DFT results

BaAg$_6$Ge$_2$ (space group P4/mmm) was studied in r2SCAN+rVV10, from the Fermi surface, where its mean plasma frequency equals 5.10 eV.

PTeO$_5$ (space group Pnma) was studied in r2SCAN, from the Fermi surface, where its mean plasma frequency equals 2.49 eV.

Within r2SCAN, from the Fermi surface, TiNbB2 (space group Amm2) is found to have a mean plasma frequency of 4.76 eV.

Within r2SCAN+rVV10, from the Fermi surface, Zr$_2$Se$_3$ (space group C2/m) is found to have a mean plasma frequency of 3.77 eV.

TlSn$_2$Te$_3$ (space group Immm) was studied in r2SCAN+rVV10, from the Fermi surface, where its mean plasma frequency equals 4.13 eV.

Sc2RuRh (space group Fm-3m) was studied in r2SCAN, from the Fermi surface, where its mean plasma frequency equals 6.46 eV.

Within r2SCAN, from the Fermi surface, Y$_5$CuPb$_3$ (space group P6$_3$/mcm) is found to have a mean plasma frequency of 2.14 eV.

Within r2SCAN, from the Fermi surface, HfIr3 (space group Pm-3m) is found to have a mean plasma frequency of 5.95 eV.

Ti$_3$Nb$_2$Mo (space group P2$_1$/m) was studied in r2SCAN, from the Fermi surface, where its mean plasma frequency equals 3.53 eV.

Within r2SCAN, from the Fermi surface, Ni$_5$GaAl$_2$ (space group Cmmm) is found to have a mean plasma frequency of 3.97 eV.

rock-salt GaTe (space group Fm-3m) was studied in r2SCAN+rVV10, from the Fermi surface, where its mean plasma frequency equals 7.77 eV.

Within r2SCAN, from the Fermi surface, ZrAl$_4$C$_4$ (space group P$\bar{3}$m1) is found to have a mean plasma frequency of 0.72 eV.

In$_3$Te$_2$ (space group P$\bar{3}$m1) was studied in r2SCAN+rVV10, from the Fermi surface, where its mean plasma frequency equals 3.21 eV.

Within PBEsol, from the Fermi surface, Ba$_2$NbO$_4$ (space group I4/mmm) is found to have a mean plasma frequency of 3.17 eV.

Within r2SCAN, from the Fermi surface, LiSc$_2$Ir (space group Fm$\bar{3}$m) is found to have a mean plasma frequency of 4.01 eV.

Hf$_2$Ge (space group I4/mcm) was studied in r2SCAN+rVV10, from the Fermi surface, where its mean plasma frequency equals 3.80 eV.

Ir$_2$InB$_2$ (space group Cmmm) was studied in r2SCAN, from the Fermi surface, where its mean plasma frequency equals 5.72 eV.

Ho$_2$Rh$_{12}$As$_7$ (space group P$\bar{3}$) was studied in r2SCAN, from the Fermi surface, where its mean plasma frequency equals 2.21 eV.

Within r2SCAN, from the Fermi surface, Ba6Bi6O17 (space group Immm) is found to have a mean plasma frequency of 1.80 eV.

ScPt5Al2 (space group I4/mmm) was studied in r2SCAN, from the Fermi surface, where its mean plasma frequency equals 4.22 eV.

Ti$_2$VPd (space group Fm$\bar{3}$m) was studied in r2SCAN, from the Fermi surface, where its mean plasma frequency equals 3.32 eV.

disodium peroxide (NaO) (space group Pm$\bar{3}$m) was studied in r2SCAN, from the Fermi surface, where its mean plasma frequency equals 4.82 eV.

Y$_3$TaN$_4$ (space group Cmmm) was studied in r2SCAN, from the Fermi surface, where its mean plasma frequency equals 5.10 eV.

Within r2SCAN, from the Fermi surface, rock salt zirconium(III) nitride (space group Fm$\bar{3}$m) is found to have a mean plasma frequency of 8.93 eV. As measured, ZrN (Fm-3m) has a plasma energy of 7.35 eV (film, 295 K, Drude-Lorentz fit to published optical spectra).

Within r2SCAN, from the Fermi surface, Nb2Pd8Pt (space group C2/m) is found to have a mean plasma frequency of 2.65 eV.

Within r2SCAN, from the Fermi surface, Ti$_2$TaGe$_2$ (space group P4/mbm) is found to have a mean plasma frequency of 3.34 eV.

Within r2SCAN+rVV10, from the Fermi surface, Bi$_3$Sb$_2$Te$_2$ (space group C2/m) is found to have a mean plasma frequency of 2.79 eV.

Within r2SCAN, from the Fermi surface, Ta$_3$SiN$_4$ (space group Pm$\bar{3}$m) is found to have a mean plasma frequency of 8.95 eV.

Within r2SCAN, from the Fermi surface, Hf$_2$V$_2$C$_3$ (space group C2/m) is found to have a mean plasma frequency of 3.32 eV.

Within r2SCAN, from the Fermi surface, Sr$_4$Cd$_3$Tl (space group I4/mmm) is found to have a mean plasma frequency of 3.95 eV.

Sc$_2$ZrAg (space group P4/mmm) was studied in r2SCAN, from the Fermi surface, where its mean plasma frequency equals 3.96 eV.

Ti$_4$SiN$_2$ (space group Cmcm) was studied in PBEsol, from the Fermi surface, where its mean plasma frequency equals 3.13 eV.